Simulation summary

PBE run on B2 MgAg (space group Pm-3m), at 16 GPa finished: volume per atom = 15.7 Å^3/atom; vs experiment: MgAg (Pm-3m) at ambient pressure: volume = 18.16 Å³/atom (diffraction)
PBEsol run on LaScAl2O6 (space group Imm2), +3% biaxial strain in the (010) plane finished: volume per atom = 10.6 Å^3/atom
PBEsol run on Pt4SiGe3 (space group Pm), (100) in-plane biaxial strain of -1% finished: volume per atom = 15.7 Å^3/atom
r²SCAN run on GaAl2B2N5 (space group R3m), R3m-type order, 12% pairs of dissimilar atoms finished: volume per atom = 8.8 Å^3/atom
r²SCAN run on Zn2SSe (space group P-4m2) finished: volume per atom = 21.1 Å^3/atom
PET-OMAD-S (machine-learned potential) run on NbTaN2 (space group P-6m2), (0001) in-plane biaxial strain of -1% finished: volume per atom = 10.3 Å^3/atom
CHGNet 0.3.0 (machine-learned potential) run on beta-MoGe2 (space group I4/mmm), +1% biaxial strain in the (001) plane finished: volume per atom = 15.6 Å^3/atom; vs experiment: unstrained MoGe2 (Pnma): volume = 15.65 Å³/atom (diffraction)
PET-OMAD-S (machine-learned potential) run on TiMoN2 (space group R-3m) finished: volume per atom = 9.6 Å^3/atom
PET-OMat-S (machine-learned potential) run on KYS2 (space group R-3m) finished: volume per atom = 26.2 Å^3/atom; vs experiment: volume = 25.54 Å³/atom (293 K, diffraction)
MACE-MPA-0 (machine-learned potential) run on In2NAs (space group R3m) finished: volume per atom = 22.3 Å^3/atom
MACE-MPA-0 (machine-learned potential) run on ZnGeO3 (space group R32) finished: volume per atom = 10.2 Å^3/atom
optB88-vdW run on Al2InGaSe6 (space group P-3m1) finished: volume per atom = 25.0 Å^3/atom